Computed values

Hf₃InIr₆Mg₂ (space group Immm)
functional: r²SCAN+rVV10
volume: 16 Å³/atom

In3Ga2As4Sb (space group R3m), at 1.5 GPa
functional: r2SCAN
volume: 27 Å³/atom

Cd₇S₆Se (space group R3m)
functional: HSEsol+SOC
calculated smallest direct gap: 1.417 eV

InPdTi (space group Cmcm), using the HfPdIn cell parameters
functional: r²SCAN+D3(BJ)-ATM
net moment: 0.2 μB/atom

C₂SiTi (space group P6₃mc), under 10 GPa pressure
functional: PBEsol
lowest optical phonon at the zone centre (negative if imaginary): 103.0 cm⁻¹
mean lattice thermal conductivity at 300 K: 59.29 W/(m K)
lattice thermal conductivity across the c axis at 300 K: 71.32 W/(m K)
lattice thermal conductivity along the c axis at 300 K: 35.24 W/(m K)
mean lattice thermal conductivity at 300 K with a single isotope of each element: 61.95 W/(m K)

strontium zincate (SrZnO₂) (space group R3̄m), (0001) in-plane biaxial strain of +2.4%
functional: WC
calculated band gap: 2.3 eV
experiment: SrZnO2 (Pnma): band gap = 3.95 eV (nanostructure, optical absorption edge)

D03 Fe3Ga (space group Fm-3m), at 2 GPa
functional: PBEsol
net moment: 1.5 μB/atom

C₂TaTi₃ (space group P3̄m1)
functional: MACE-MPA-0 (machine-learned potential)
shear modulus (Hill average): 61.15 GPa
Young's modulus (Hill average): 163.3 GPa
elastic constant C11: 339.7 GPa
elastic constant C12: 93.29 GPa
elastic constant C13: 83.01 GPa
elastic constant C33: 296.1 GPa

CrF₆Zn (space group R3̄)
functional: r²SCAN+rVV10
net moment: 0.2 μB/atom

I₄MgV (space group R3̄m)
functional: r²SCAN+D3(BJ)
largest spin moment on one atom: 2.823 μB

Se₄TeZr (space group C2/m)
functional: r²SCAN+D3(BJ)
remark: without LO-TO splitting
top optical phonon: 240 cm-1

TiTaMnNi (space group F-43m), +0.5% biaxial strain in the (001) plane
functional: r2SCAN
density: 10.35 g/cm³
mean distance to the nearest neighbour: 2.613 Å
shortest distance from Ti to its first shell of neighbours: 2.613 Å
longest distance from Ti to its first shell of neighbours: 2.613 Å
strain normal to the (001) plane: -0.576 %